Calculated properties

Within HSE06, SrSF (C2/m) is found to have an average of the 4 shortest interatomic distances from the Sr site of 2.497 angstrom. Within PET-OMat-S (machine-learned potential), Ta₈Hg (I4/mmm) is found to have a bulk modulus B_0 of 179 GPa. Bi₂TeO₆ (Ccce) was studied in r²SCAN, where its ρ_calc equals 8.208 g/cc, its avg. NN distance r_NN equals 2.049 angstrom, its unit-cell parameter a equals 5.657 angstrom, its length of lattice vector b equals 16.18 angstrom, its c-axis length equals 5.673 angstrom and its average of the 4 shortest interatomic distances from the Te site equals 1.837 angstrom. Within r²SCAN, Al₂SnTe (I4̄2d) (remark: doubtful) is found to have a m_e* of 0.33 m0. TaNi₂Ga (Fm3̄m) was studied in r²SCAN+rVV10, where its volume equals 13 Å^3/atom. As measured, it has a volume of 13.05 Å³/atom (diffraction). CsSnO6I (P312) was studied in r²SCAN, where its ΔE_f equals -1.2 eV per atom. Ti4CuAg (P4/mmm) was studied in MACE-MPA-0 (machine-learned potential) (remark: without LO-TO splitting), where its highest Γ-point phonon frequency equals 278 cm^-1. KBiO₂ (C2/c) ((010) biaxial strain, ε = +3%) was studied in r²SCAN, where its strain energy equals 10.10 meV atom⁻¹ and its mean in-plane normal stress in the tension-positive convention equals 2.767 GPa. TaIrAl (P6̄2m) was studied in SevenNet-0 (machine-learned potential) (remark: without LO-TO splitting), where its highest Γ-point phonon frequency equals 292 cm^-1. rhombohedral bismuth selenide (R3̄m) (uniaxially strained by +2.4% along [112̄0]) was studied in PET-OMAD-S+D3(BJ) (machine-learned potential), where its volume equals 27 Å^3/atom. Measurements on unstrained Bi2Se3 (R-3m) find a volume of 28.38 Å³/atom (diffraction). magnesium sulfide (R3m) was studied in r²SCAN, where its bulk modulus B_0 equals 61 GPa. Measurements on MgS (Fm-3m) find a bulk modulus of 78.9 GPa (powder, high-pressure equation of state). Within PBEsol, gold(III) phosphate (I4̄) is found to have a volume of 13 Å^3/atom. Within HSE06, Al7P2As2Sb3 (I-4m2) (remark: doubtful: it includes the strain energy of another functional's geometry) is found to have a ΔE_f of -0.5 eV per atom. PbTe2 (I4/mcm) (+2.25% shear strain between [110] and [001]) was studied in LDA, where its D(E) averaged from about 0.2 eV below to about 0.2 eV above E_F equals 0.145 states/eV per atom, its strain energy equals 1.001 meV atom⁻¹ and its shearing stress (τ) equals 0.479 GPa. Within r²SCAN+rVV10, wolframite-type nickel molybdate (P2/c) (+2% (010) biaxial strain, out-of-plane dimension fixed) (remark: not the ground state) is found to have a total magnetic moment per atom of 0.3 μ_B/atom. PdCuGa2 (P4/mmm) was studied in PBEsol, where its D(E) averaged from about 0.2 eV below to about 0.2 eV above E_F equals 0.227 states/eV per atom, its average v_F equals 10.51 10⁵ m/s, its unscreened plasma energy averaged over polarisation directions equals 7.435 eV, its intraband plasma frequency ω_p (E ∥ ab) equals 7.329 eV, its ω_p ∥ c equals 7.643 eV and its directionally averaged resistivity–mean free path product equals 10.44 10⁻¹⁶ Ω m². Within r²SCAN, SrCuTeF (P4/nmm) (uniaxially strained by -1.2% along [100]) is found to have an orientationally averaged electronic relative permittivity ε_r,∞ of 6.023 and a n_∞ (orientational average) of 2.454. KGaSe2 (C2/c) (+2.4% biaxial strain in the (001) plane) was studied in PBEsol (remark: without LO-TO splitting), where its highest Γ-point phonon frequency equals 280 cm^-1. Within r²SCANh+SOC, La2Zr2O5Se2 (I4/mmm) (at 6 GPa) is found to have a volume of 18 Å^3/atom. W2Al (I4/mcm) was studied in PBEsol, where its bulk modulus B_0 equals 244 GPa. Al₂Ge₂Se₃S (Fmm2) was studied in r²SCAN, where its ΔE_f equals -0.6 eV per atom. Within r²SCAN, YGe₃ (Cmcm) (uniaxially strained by -2% along [010]) is found to have a D(E) averaged from about 0.2 eV below to about 0.2 eV above E_F of 0.307 states/eV per atom, a strain energy of 3.484 meV atom⁻¹ and a uniaxial stress (+ tensile, − compressive) of -2.707 GPa. Zr₂ZnIn (Pmmm) was studied in PBEsol, where its VRH Poisson's ratio equals 0.314, its aggregate compressional wave velocity V_P equals 4.670 km s⁻¹, its v_t (polycrystal) equals 2.430 km s⁻¹ and its Θ_D (elastic) equals 300.6 K. Within r²SCAN+D3(BJ), Au₂N₂C₂SO (Pm) ((001) biaxial strain, ε = +2%) (remark: without LO-TO splitting) is found to have a highest Γ-point phonon frequency of 2260 cm^-1.